Calculated properties

Q: What does r2SCAN give for S replacing N (next to 4 In) in In2AlNP2 (P1) (substituted fraction x = 1/4)?
A: The computed gap between the highest occupied and lowest unoccupied levels is 0.000 eV.

Q: What does r2SCAN+SOC give for Lu replacing Sn in NaCl-type SnSe (substituted fraction x = 1/16)?
A: The computed gap between the highest occupied and lowest unoccupied levels is 0.000 eV.

Task: estimate the PBEsol result for O replacing N (next to 2 Al and 2 Ga) in Ga3Al2N2P3 (Cm) (substituted fraction x = 1/6).
Answer: computed gap between the highest occupied and lowest unoccupied levels 0.000 eV

Task: estimate the r2SCAN+D3(BJ)-ATM result for C replacing N (next to 4 In and 2 Sc) in Sc3In2AlN6 (P2/m) (doped with 16.7% carbon).
Answer: computed gap between the highest occupied and lowest unoccupied levels 0.000 eV

Q: What does HSE06 give for Sb replacing Al in Ti4AlN3 (P63/mmc) (doped with 16.7% antimony)?
A: The computed gap between the highest occupied and lowest unoccupied levels is 0.000 eV.

Q: What does PBEsol give for Fe substituting for Ga (site 1 of 2) in InGa2AlAs4 (Pmm2) (1 in 8) (remark: doubtful: the moment doesn't fit the electron count, so bands are partly filled on this k-mesh)?
A: The computed gap between the highest occupied and lowest unoccupied levels is 0.000 eV.

Q: What does HSE06 give for As substituting for Se (site 3 of 7) in Mg2Cd4HgSe7 (R3m) (1 in 28)?
A: The computed gap between the highest occupied and lowest unoccupied levels is 0.000 eV.

Task: estimate the r2SCAN result for a neutral Ge monovacancy (next to 2 Ge and 2 Si) in SiGe (Imm2) (simulation box of 32 atoms).
Answer: computed gap between the highest occupied and lowest unoccupied levels 0.000 eV

Q: What does CAM-B3LYP give for a neutral native Ag interstitial in KAgRuCl6 (P312) (simulation box of 27 atoms)?
A: The computed gap between the highest occupied and lowest unoccupied levels is 3.344 eV, the net spin magnetic moment per cell is 5 Bohr magnetons and the maximum local spin moment is 1.540 Bohr magnetons.

Q: What does HSE12 give for Cu3Nb2O8 (P-1) (remark: not the ground state)?
A: The computed gap between the highest occupied and lowest unoccupied levels is 3.833 eV and the maximum local spin moment is 0.792 Bohr magnetons.
When it is measured, the ordered moment is 0.69 μB (triclinic, polar helicoidal magnetic phase, powder, for Cu, 1.6 K).

Q: What does r2SCAN give for C substituting for N (site 2 of 4) in YScN2 (P2/m) (1 in 12)?
A: The computed gap between the highest occupied and lowest unoccupied levels is 0.000 eV.

Task: estimate the HSE06 result for a neutral In-on-Sc antisite (site 2 of 3) in YSc6InN8 (P4/mmm) (simulation box of 32 atoms).
Answer: computed gap between the highest occupied and lowest unoccupied levels 1.311 eV

Task: estimate the vdW-DF2 result for P replacing Se in Cd2Hg2S3Se (Pm) (substituted fraction x = 1/4).
Answer: computed gap between the highest occupied and lowest unoccupied levels 0.000 eV

Q: What does HSE06 give for Nb replacing Sb (site 2 of 2) in hexagonal GeSb4Te7 (P-3m1) (substituted fraction x = 1/16) (remark: doubtful)?
A: The computed gap between the highest occupied and lowest unoccupied levels is 0.142 eV.

Task: estimate the M06-SX result for a neutral Sn monovacancy in LiScPdSn (F-43m) (simulation box of 32 atoms).
Answer: computed gap between the highest occupied and lowest unoccupied levels 0.056 eV

Task: estimate the r2SCAN+rVV10 result for a neutral Y vacancy in Y2Ni2O7 (Fd-3m) (44-atom cell).
Answer: computed gap between the highest occupied and lowest unoccupied levels 0.000 eV

Task: estimate the HISS result for Re replacing Ta (next to 3 N and 3 O) in gamma-TaNO (substituted fraction x = 1/12).
Answer: computed gap between the highest occupied and lowest unoccupied levels 1.939 eV

Q: What does HSE06 give for Zn replacing Si in reidite (ZrSiO4) (substituted fraction x = 1/8) (remark: doubtful: the run may have ended in a false, metastable or unconverged electronic or spin state)?
A: The computed gap between the highest occupied and lowest unoccupied levels is 0.000 eV.

Task: estimate the rVV10 result for 1T-SnSe2 (P-3m1).
Answer: computed gap between the highest occupied and lowest unoccupied levels 0.129 eV

Task: estimate the HSE06 result for In7SnAs5Sb (P1) (close pair).
Answer: computed gap between the highest occupied and lowest unoccupied levels 0.049 eV

Task: estimate the rVV10 result for In3Si3PTe8 (P1) (near configuration).
Answer: computed gap between the highest occupied and lowest unoccupied levels 0.000 eV

Task: estimate the PBEsol result for In replacing Si (site 6 of 6) in PdSi3P2 (P1) (substituted fraction x = 1/18).
Answer: computed gap between the highest occupied and lowest unoccupied levels 0.000 eV

Q: What does HSE06 give for Si replacing P (site 3 of 3) in Ga4Al3P3Sb4 (R3m) (doped with 8.33% silicon)?
A: The computed gap between the highest occupied and lowest unoccupied levels is 0.000 eV.

Task: estimate the LDA result for Se replacing As in Ga4NP2As (P-4m2) (substituted fraction x = 1/4).
Answer: computed gap between the highest occupied and lowest unoccupied levels 0.000 eV